First-principles data

At the HSE06 level, monoclinic Ge$_2$Si$_9$C in Cm shows a theoretical maximum bandgap in the neighbourhood of the Fermi energy of 0.944 eV and a theoretical gap between the highest occupied and lowest unoccupied levels of 0.944 eV.

According to PBEsol, $\mathrm{V_{Cd}}^{0}$ (next to 4 Te) in trigonal Mg$_3$Cd$_3$STe$_5$ in P3m1 (48-atom supercell) has a theoretical maximum bandgap in the neighbourhood of the Fermi energy of 0.606 eV and a theoretical gap between the highest occupied and lowest unoccupied levels of 0.000 eV.

At the HSE06 level, $\mathrm{Sb_{Cd}}$ in ilmenite cadmium metastannate in R-3 (sublattice concentration 1/8) shows a theoretical maximum bandgap in the neighbourhood of the Fermi energy of 1.953 eV and a theoretical gap between the highest occupied and lowest unoccupied levels of 0.000 eV. In experiments on undoped CdSnO3 (ilmenite, R-3), the band gap is 3.07 eV.

According to r²SCAN-L, $\mathrm{O_{i}}^{0}$ in monoclinic MgGa$_2$SnN$_4$ in Pm (32-atom supercell) has a theoretical maximum bandgap in the neighbourhood of the Fermi energy of 1.078 eV and a theoretical gap between the highest occupied and lowest unoccupied levels of 1.078 eV.

According to HSE06, $\mathrm{Pt_{Ti}}$ in columbite titanium dioxide (sublattice concentration 1/8) has a theoretical maximum bandgap in the neighbourhood of the Fermi energy of 3.142 eV and a theoretical gap between the highest occupied and lowest unoccupied levels of 3.142 eV. Measurements on TiO2 (Pbcn) find a band gap of 3.18 eV (powder, nanostructure, valence-loss EELS and UV-VIS diffuse reflectance).

At the LDA level, a free-standing 2D crystal of NbW$_4$S$_5$Se$_5$ shows a theoretical maximum bandgap in the neighbourhood of the Fermi energy of 1.392 eV and a theoretical gap between the highest occupied and lowest unoccupied levels of 0.000 eV.

At the PBEsol level, $\mathrm{V_{N}}^{0}$ (site 1 of 4) in orthorhombic ordered Ga$_{0.75}$Al$_{0.25}$N in Fmm2 (32-atom supercell) (remark: doubtful: the moment doesn't fit the electron count, so bands are partly filled on this k-mesh) shows a theoretical maximum bandgap in the neighbourhood of the Fermi energy of 2.078 eV and a theoretical gap between the highest occupied and lowest unoccupied levels of 0.000 eV. When Ga0.75Al0.25N (alloy, amorphous) is measured, the optical gap is 4.1 eV (film, from transmission cutoff near 300 nm, UV-visible transmission).

At the PBEsol+U level, rhombohedral SrGeF$_6$ (strontium hexafluorogermanate) in R-3 shows a theoretical maximum bandgap in the neighbourhood of the Fermi energy of 6.217 eV and a theoretical gap between the highest occupied and lowest unoccupied levels of 6.217 eV.

According to PBEsol, cubic Mg$_2$HfO$_4$ in Fd-3m has a theoretical maximum bandgap in the neighbourhood of the Fermi energy of 4.326 eV and a theoretical gap between the highest occupied and lowest unoccupied levels of 4.326 eV.

At the HSE06+D3(BJ) level, monoclinic C$_2$BiO$_3$ in C2/m shows a theoretical maximum bandgap in the neighbourhood of the Fermi energy of 3.418 eV and a theoretical gap between the highest occupied and lowest unoccupied levels of 3.418 eV.

At the sX-LDA level, monoclinic AgC$_2$O$_2$ in P2$_1$/c shows a theoretical maximum bandgap in the neighbourhood of the Fermi energy of 2.458 eV and a theoretical gap between the highest occupied and lowest unoccupied levels of 2.458 eV.

According to vdW-DF, $\mathrm{Fe_{Ni}}$ in monoclinic NiWO$_4$ (nickel tungstate) in P2/c (sublattice concentration 1/4) has a theoretical maximum bandgap in the neighbourhood of the Fermi energy of 0.459 eV and a theoretical gap between the highest occupied and lowest unoccupied levels of 0.000 eV. Experimentally, undoped NiWO4 (wolframite, P2/c) has a band gap of 2.97 eV.